Calculated properties

NaCl-type indium monotelluride
functional: linear response in r²SCAN
e-ph coupling parameter λ from the r²SCAN meta-GGA: 0.79
experiment: electron–phonon coupling constant = 0.63 (cubic rocksalt, by McMillan's formula, specific heat with McMillan formula)

Be2CuPt [Fm-3m]
functional: linear response in r²SCAN
e-ph coupling parameter λ from the r²SCAN meta-GGA: 0.52